NaMgAlSe3 (space group C2/c); r²SCAN; ρ 3.517 g cm⁻³; ⟨d_NN⟩ 2.465 Å; unit-cell parameter a 7.132 Å; b 13.08 Å; lattice constant c 7.199 Å; conventional-cell β 118.9 °
H2NbSbO6 (space group R-3); PBE; volume per atom 9.1 Å³/atom
rutile O2Ti (space group P42/mnm); PW91 (remark: doubtful); CBM effective mass 0.84 mₑ; vs measured: O2Ti (anatase, I41/amd): electron mass = 1 m_e (smallest effective mass, slightly oxygen-deficient)
2H-Se2W; LDA (remark: without LO-TO splitting); ω_max(Γ) 306 cm^-1; vs measured: highest zone-centre phonon = 310 cm⁻¹ (resonant Raman scattering)
PtSe2Te2V (space group P2/m); rev-vdW-DF2; mean bond length between the V site and its 6 nearest neighbours 2.598 Å
Cu2Ga2S3Se (space group C2); PBEsol; harmonic average of the effective mass of holes over crystal directions 0.261 mₑ
AuKS5 (space group Ibam); r2SCAN+D3(BJ) (remark: doubtful: it includes the strain energy of another functional's geometry); heat of formation -0.47 eV per atom
CuSn4 (space group Ccce), (010) in-plane biaxial strain of -1.5%; MACE-MPA-0 (machine-learned potential); volume per atom 24.3 Å³/atom
NbO6Sr2Zr (space group P4/mmm); PW91 (remark: doubtful: it includes the strain energy of another functional's geometry); heat of formation -3.21 eV per atom
HfZr (space group P-6m2); SevenNet-l3i5 (machine-learned potential); frequency of the lowest Γ-point optical mode (negative values denote imaginary frequencies) 64.38 cm^-1
AlPtY (space group P-62m), in the YPtIn lattice; r²SCAN; density of states within about 0.2 eV of the Fermi energy 0.706 states/eV per atom
BInNP (space group P3m1), (0001) in-plane biaxial strain of -0.8%; PBEsol; strain energy per atom 1.774 meV atom⁻¹; average of the two in-plane principal stresses (tension taken as positive) -2.542 GPa
S2W (space group P21/c), [001] axis strained uniaxially by -1%; GFN1-xTB (tight binding); density of states within about 0.4 eV of the Fermi energy 0.227 states/eV per atom; strain energy per atom 0.794 meV atom⁻¹; σ_uniaxial (tensile > 0) -1.727 GPa
Rb2NaSbI6 (space group P4/mmm); MACE-MPA-0 (machine-learned potential); volume per atom 47.2 Å³/atom
Br4CsCuRb (space group I-4m2); r²SCAN; heat of formation -1.35 eV per atom
GeO4Sn, 2D slab; PBE; ⟨d_NN⟩ 1.980 Å; thickness excluding van der Waals radii 2.003 Å; unit-cell parameter a 3.064 Å; b 5.310 Å; mean bond length between the O site and its 3 nearest neighbours 2.032 Å